DFT results

When ZrTi2N3 in P-3m1 is calculated with SCAN, the calculated band gap Eg is 0.00 eV.
When BaMg2Bi2 in P-3m1 (+1.5% biaxial strain in the (0001) plane) is calculated with PBE+D3(BJ), the average volume per atom is 34.0 Å3/atom. Measurements on unstrained BaMg2Bi2 (P-3m1) find a volume of 33.63 Å³/atom (diffraction).
When VAsCl in Amm2 (-4.5% biaxial strain in the (100) plane) is calculated with PBE+D3(BJ), the average volume per atom is 16.4 Å3/atom.
We ran DFT (PBEsol) on Cd5S3Se2 in R3m and found that its electron band mass is 0.08 m0.
We ran DFT (PBEsol) on GaAl4As5 in Cm (-3% uniaxial strain along [001], other dimensions held) (remark: doubtful) and found that its electron band mass is 0.31 m0.
When Mo4Cr4CN7 in P3m1 (+2.4% biaxial strain in the (0001) plane) is calculated with DFT (PBE) (remark: doubtful), the calculated band gap Eg is 0.00 eV.
When monoclinic Ti₂WHfSi₄ in Pm, no. 6 (+1% biaxial strain in the (010) plane) is calculated with r2SCAN meta-GGA, the calculated band gap Eg is 0.00 eV.
When cubic NiCu₃ in Pm3̄m, no. 221 is calculated with DFT (PBEsol), the formation energy is 0.01 eV per atom.
When titania(B) in C2/m, no. 12 (-3% biaxial strain in the (001) plane) is calculated with SevenNet-l3i5 (machine-learned potential), the average volume per atom is 11.9 Å3/atom. Experimentally, unstrained TiO2 (P42/mnm) has a volume of 10.38 Å³/atom (diffraction).
When 2H-SiC in P63mc (-2% uniaxial strain along [1-100]) is calculated with DFT-LDA, the average volume per atom is 10.1 Å3/atom. When unstrained SiC (P63mc) is measured, the volume is 10.34 Å³/atom (diffraction).
We ran HSE06@PBE on trigonal ordered Hf₀.₈Zr₀.₂Se₂ in P3̄m1, no. 164 and found that its calculated min. direct gap is 2.153 eV.
We ran DFT (PBE) on trigonal In₃NSb₂ in P3m1, no. 156 and found that its mean density of states in a window of roughly ±0.2 eV centred on EF is 0.246 states/eV per atom.
We ran revTPSS on orthorhombic RuTiCa₂O₆ in Pmm2, no. 25 (remark: doubtful) and found that its net magnetization is 0.07 Bohr magnetons per atom.
When RbZn4As3 in P4/mmm (-1.6% uniaxial strain along [110]) is calculated with PBEsol+D3(BJ), the average volume per atom is 20.5 Å3/atom. Measurements on unstrained RbZn4As3 (P4/mmm) find a volume of 22.52 Å³/atom (200 K, diffraction).
We ran DFT (PBEsol) on tetragonal HgRb₂F₄ in I4/mmm, no. 139 (at 0.5 GPa) and found that its calculated min. direct gap is 3.477 eV.
When hexagonal ordered BiIn₀.₅Ga₀.₅O₃ in P6̄m2, no. 187 is calculated with PBEsol0, the calculated min. direct gap is 3.710 eV.
We ran PBEsol+SOC on cubic SnNi₂Li in Fm3̄m, no. 225 (-1% biaxial strain in the (110) plane) and found that its mean density of states in a window of roughly ±0.2 eV centred on EF is 0.630 states/eV per atom and its mean magnitude of the group velocity on the Fermi surface is 5.188 10⁵ m/s.
When orthorhombic NiPd₂Co₂Fe₅ in Amm2, no. 38 (-1% uniaxial strain along [100]) is calculated with DFT (PBEsol), the longest Co bond length in the first coordination shell is 2.865 Å and the mean strain normal to the load axis is 0.351 %.
When FeCo2Si6 in P-3m1 (-2% uniaxial strain along [0001]) is calculated with DFT (PBEsol), the mean density of states in a window of roughly ±0.2 eV centred on EF is 0.512 states/eV per atom, the E_strained − E_unstrained is 3.192 meV per atom and the axial stress under uniaxial loading (tensile positive) is -3.857 GPa.
When rhombohedral Ni₂PdFe in R3m, no. 160 is calculated with DFT (PBEsol), the calculated band gap Eg is 0.00 eV.
When cubic GaAgPtMg in F4̄3m, no. 216 is calculated with rev-vdW-DF2, the mean density of states in a window of roughly ±0.2 eV centred on EF is 0.322 states/eV per atom and the mean magnitude of the group velocity on the Fermi surface is 10.06 10⁵ m/s.
When tetragonal Ga₂PtLu in P4/mmm, no. 123 is calculated with PET-OMat-S (machine-learned potential), the Voigt–Reuss–Hill shear modulus is 35.24 GPa, the E_Hill is 94.65 GPa, the elastic tensor component C11 is 144.2 GPa, the elastic tensor component C12 is 110.6 GPa, the elastic tensor component C13 is 68.87 GPa and the elastic tensor component C33 is 131.6 GPa.
When AgAlMo2O8 in P2 (-4.5% biaxial strain in the (001) plane) is calculated with MACE-MPA-0 (machine-learned potential), the average volume per atom is 11.2 Å3/atom.
We ran MS2 on LaY2N3 in P-3m1 and found that its calculated band gap Eg is 0.32 eV.